DFT results

the bismuth indium sulfide Bi3InS6 [P2_1/m] was studied in an optimally tuned hybrid with spin-orbit coupling, where its calculated band gap Eg equals 1.3 eV.
Ac2S3 (actinium sulfide) [Pnma] was studied in DD-r2SCANH with spin-orbit coupling, where its calculated band gap Eg equals 2.5 eV.
Within HSE06, DyPdSb [P63mc] (remark: 4f levels left out) is found to have a calculated band gap Eg of 0.0 eV.
Ca2AsI [R-3m] was studied in HSE06, where its calculated band gap Eg equals 2.2 eV.
Cs5BiTaO3 [Cmc21] (no spin) was studied in r2SCAN+rVV10, where its calculated band gap Eg equals 0.0 eV.
the copper selenide Cu15Se8 [Pmn2_1] was studied in HSE06, where its calculated band gap Eg equals 0.0 eV.
Within HSE06, the cesium magnesium cadmium telluride Cs2MgCd2Te4 [Ibam] is found to have a calculated band gap Eg of 2.8 eV.
Experiment gives MgTiNi2Sb2 (alloy, F-43m) a band gap of 0.22 eV (thermal activation of electrical conductivity). Within HSE06, the magnesium titanium nickel antimonide MgTiNi2Sb2 [I-42d] is found to have a calculated band gap Eg of 0.5 eV.
GdTiNbO6 (gadolinium titanium niobate) [Pna2_1] was studied in HSE06, where its calculated band gap Eg equals 4.7 eV.
In experiments on MoTe2 (P63/mmc), the band gap is 0.83 eV (2H hexagonal). 2H-MoTe2 [P63/mmc] was studied in HSE06, where its calculated band gap Eg equals 1.2 eV.
Within HSE06, OsC2O2I2 [Pbca] is found to have a calculated band gap Eg of 3.1 eV.
Within r2SCAN+rVV10, GeSi11C12 [Pmc21] is found to have a calculated band gap Eg of 2.4 eV.
the hafnium antimonide HfSb [P6_3/mmc] was studied in r2SCAN+rVV10, where its calculated band gap Eg equals 0.0 eV.
Experimentally, GaAlO3 (alloy, R-3c) has a band gap of 6.45 eV (film, XPS energy-loss onset). Within HSE06, the gallium aluminum oxide GaAlO3 [Pna2_1] is found to have a calculated band gap Eg of 5.5 eV.
NiPdP4 [P2/c] was studied in HSE06, where its calculated band gap Eg equals 0.6 eV.
BaCaGaSbO6 [R3] was studied in HSE06, where its calculated band gap Eg equals 3.2 eV.
CaSi4O9 [C2] was studied in HSE06, where its calculated band gap Eg equals 6.8 eV.
the cesium gallium aluminum telluride Cs3Ga2AlTe6 [C2/c] was studied in HSE06, where its calculated band gap Eg equals 2.2 eV.
As measured, Cu2S (γ) has a band gap of 1.21 eV (300 K, bulk sample, transmission and reflection). Within r2SCANh, tetragonal chalcocite (copper(I) sulfide) is found to have a calculated band gap Eg of 1.6 eV.
AgAl5Te2Se6 [C2] was studied in HSE06, where its calculated band gap Eg equals 2.1 eV.
Zn15Pb2Ge13Si2As32 [P-4] was studied in HSE06, where its calculated band gap Eg equals 0.0 eV.
GeBr2 (germanium dibromide) [Pnma] was studied in HSE06, where its calculated band gap Eg equals 1.9 eV.
When Al0.2Ga0.8N (alloy, wurtzite, P63mc) is measured, the band gap is 3.88 eV (film, 295 K, optical transmission). the gallium aluminum nitride Ga4AlN5 [P-4m2] (start: r²SCAN) was studied in GW (G0W0 from r2SCAN), where its calculated band gap Eg equals 3.6 eV.
Within HSE06, NaNbSiO5 [P2_1/c] is found to have a calculated band gap Eg of 5.0 eV.